{"formula": "Nb₂MoO₈", "sg": "#1", "xc": "MN12-SX", "calculated band gap [eV]": 3.59}
{"formula": "rhodium (Rh)", "sg": "#194", "case": "(0001) biaxial strain, ε = +1%", "xc": "DFT-PBEsol", "calculated band gap [eV]": 0.00, "experiment": "unstrained Rh (phase not stated): band gap = 0 eV (a metal, no gap)"}
{"formula": "Ga₂AlB₂P₅", "sg": "#160", "xc": "DFT-HSE06", "calculated band gap [eV]": 1.38}
{"formula": "K₂GeCl₆", "sg": "#87", "case": "+1.5% shear, axes [100] and [001]", "xc": "evGW@r²SCAN", "calculated band gap [eV]": 5.68}
{"formula": "KInO₂", "sg": "#194", "case": "(11-20) biaxial strain, ε = +2%", "xc": "DFT-PBEsol", "calculated band gap [eV]": 2.04}
{"formula": "Hf₃C₂N", "sg": "#164", "xc": "OFR2", "calculated band gap [eV]": 0.00}
{"formula": "Rb2NbCl3F", "sg": "Immm", "xc": "DFT-HSE06", "calculated band gap [eV]": 0.00}
{"formula": "ordered Hg₀.₄Zn₀.₆S₀.₂Se₀.₈", "sg": "#160", "case": "(11-20) biaxial strain, ε = +1.2%", "xc": "GW (G0W0@r²SCAN)", "calculated band gap [eV]": 0.60}
{"formula": "In4NAs3", "sg": "R3m", "xc": "DFT-PBEsol", "calculated band gap [eV]": 0.00}
{"formula": "SnPbSSe", "sg": "#8", "xc": "DFT-HSE06", "remark": "doubtful: the cells may differ in a second way, such as a distortion that only some of them made, so their differences needn't come from the stated change", "calculated band gap [eV]": 0.44}
{"formula": "SrMgTi₂N₄", "sg": "#99", "xc": "DFT-HSE06", "calculated band gap [eV]": 1.92}
{"formula": "NaLiSrSiO₄", "sg": "#82", "case": "(001) biaxial strain, ε = -1%", "xc": "evGW0@r²SCAN", "calculated band gap [eV]": 7.59}
{"formula": "Sc2ZrN3", "sg": "P-3m1", "xc": "r²SCAN+SOC", "calculated band gap [eV]": 0.00}
{"formula": "AlB2-type ScB2", "sg": "P6/mmm", "xc": "DFT-PBEsol", "calculated band gap [eV]": 0.00, "experiment": "band gap = 0 eV (a metal, no gap)"}
{"formula": "ThSeF₂", "sg": "#59", "xc": "DFT (LDA)", "calculated band gap [eV]": 1.96}
{"formula": "ordered Sc₀.₅Al₀.₅N", "sg": "#10", "xc": "evGW@r²SCAN", "calculated band gap [eV]": 2.39}
{"formula": "indium monoselenide (InSe)", "sg": "#12", "case": "(100) biaxial strain, ε = -0.75%", "xc": "HSE06+D3", "calculated band gap [eV]": 1.99, "experiment": "unstrained InSe (R3m): band gap = 1.35 eV (at an unstated temperature, from exciton peaks in transmission)"}
{"formula": "powellite (calcium molybdate)", "case": "(110) biaxial strain, ε∥ = +1%, ε⊥ = 0", "xc": "DFT-HSE06", "calculated band gap [eV]": 5.07, "experiment": "unstrained CaMoO4 (I41/a): band gap = 3.87 eV (powder, optical band gap)"}
{"formula": "CuGa3Sb2Te2", "sg": "P-4m2", "xc": "DFT-HSE06", "calculated band gap [eV]": 0.69}
{"formula": "Cu₃In", "sg": "#194", "xc": "DFT-HSE06", "calculated band gap [eV]": 0.00}
{"formula": "ordered AgAl₀.₅In₀.₅O₂", "sg": "#12", "xc": "DFT-HSE06", "calculated band gap [eV]": 2.22}
{"formula": "Rb₂PtH₄", "sg": "#139", "xc": "DD-PBE0", "calculated band gap [eV]": 5.13}
{"formula": "In₃TeIS", "sg": "#156", "case": "same cell size and shape as In₃TeSeS", "xc": "DFT-PBEsol", "calculated band gap [eV]": 0.00}
{"formula": "ordered W₀.₅Mo₀.₅S₁.₅Te₀.₅", "sg": "#156", "case": "same cell size and shape as WVS₃Te", "xc": "r²SCAN+D3(BJ)", "calculated band gap [eV]": 0.00}
{"formula": "CaMgGe", "sg": "#194", "case": "same cell size and shape as CaZnGe", "xc": "HISS", "remark": "doubtful", "calculated band gap [eV]": 0.58}
{"formula": "V₃MoSe₂Te₆", "sg": "#156", "case": "same cell size and shape as W₃MoSe₂Te₆", "xc": "PBEsol+DMFT", "calculated band gap [eV]": 0.00}
{"formula": "Ga3AlSb2As2", "sg": "Pm", "xc": "PBE0", "calculated band gap [eV]": 1.45}
{"formula": "Mg₄PdAg", "sg": "#123", "xc": "DFT-HSE06", "calculated band gap [eV]": 0.00}
{"formula": "Nb₂RuNi", "sg": "#123", "xc": "DFT-r2SCAN", "calculated band gap [eV]": 0.00}
{"formula": "InZrCu₄", "sg": "#216", "xc": "WC", "calculated band gap [eV]": 0.00}
{"formula": "HfVAl", "sg": "P4/nmm", "xc": "DFT-HSE06", "calculated band gap [eV]": 0.00}
{"formula": "LiZrNO", "sg": "#59", "xc": "DFT-r2SCAN", "calculated band gap [eV]": 2.15}